First-principles data

1. BeZn3Se4 (R3m, No. 160): vdW-DF3-opt1 theoretical bandgap energy 1.46 eV
2. pentacopper silicide (Cu5Si) (P-62m, No. 189): HSE12s theoretical bandgap energy 0.00 eV
3. ScNaNbVO7 (P1): LDA+U theoretical bandgap energy 3.39 eV
4. Nb2PdS4 (P-1, No. 2): DFT (r2SCAN) theoretical bandgap energy 0.00 eV
5. magnesium nitride (Mg3N2) (R-3c, No. 167), (11-20) face, t_film = 8.1 Å: hybrid DFT (HSE06) theoretical bandgap energy 1.26 eV; vs experimental value: bulk Mg3N2 (Ia-3): band gap 2.8 eV
6. Au6Sn2BiSb3 (Amm2, No. 38): r2SCAN+SOC theoretical bandgap energy 0.00 eV
7. YAu4Sn (P4/mmm, No. 123), (101) face, t_film = 13.5 Å: r2SCAN+SOC theoretical bandgap energy 0.00 eV
8. Fr2ThI6 (P-3m1, No. 164), (10-10) face, t_film = 14.5 Å: hybrid DFT (HSE06) theoretical bandgap energy 4.17 eV
9. SrCa4Mg (P4/mmm), (110) surface, 8.5 Å film: r2SCAN+SOC theoretical bandgap energy 0.00 eV
10. MgZrRh (Pnma, No. 62), (001) face, t_film = 16.3 Å: r2SCAN+rVV10 theoretical bandgap energy 0.00 eV
11. Ru2AgCu3 (Amm2, No. 38), (010) face, t_film = 7.5 Å: HISS theoretical bandgap energy 0.00 eV
12. CaPbCu2As2F2 (Imma, No. 74): hybrid DFT (HSE06) theoretical bandgap energy 0.00 eV
13. NbPtSi (Pnma), (010) surface, 3.8 Å film: DFT (LDA) theoretical bandgap energy 0.00 eV
14. SrPtGe (P213, No. 198), (001) face, t_film = 6.6 Å: MS1 theoretical bandgap energy 0.00 eV
15. ScZnIn2 (Cmcm, No. 63): r2SCAN+rVV10 theoretical bandgap energy 0.00 eV
16. Ca2C2At (C2/c, No. 15), (010) face, t_film = 4.2 Å: DFT-PBEsol theoretical bandgap energy 0.00 eV
17. Ir6CoGa5 (Immm): hybrid DFT (HSE06) theoretical bandgap energy 0.00 eV
18. Ta2Co3Sn, (10-10) film, about 13 Å thick (on the ordered crystal's own axes), with Ni for the outermost Co: hybrid DFT (HSE06) theoretical bandgap energy 0.00 eV
19. CaPdMnGe2 (I-4m2, No. 119), (100) face, t_film = 4.1 Å: hybrid DFT (HSE06) theoretical bandgap energy 0.00 eV
20. CrSnO4 (I-4m2, No. 119), (100) face, t_film = 7.6 Å: hybrid DFT (HSE06) theoretical bandgap energy 2.19 eV
21. ScInAl2N4 (P3m1, No. 156): HSEsol theoretical bandgap energy 2.80 eV
22. silicon carbide (SiC) (Amm2, No. 38), (010) face, t_film = 6.3 Å: HISS theoretical bandgap energy 0.00 eV; vs experimental value: bulk SiC (α, P63mc): band gap 3.03 eV
23. In4S3Se3 (C2), (100) surface, 9.8 Å film: HSEsol theoretical bandgap energy 1.51 eV
24. Li2TeI6 (R-3): LDA (VWN) theoretical bandgap energy 2.05 eV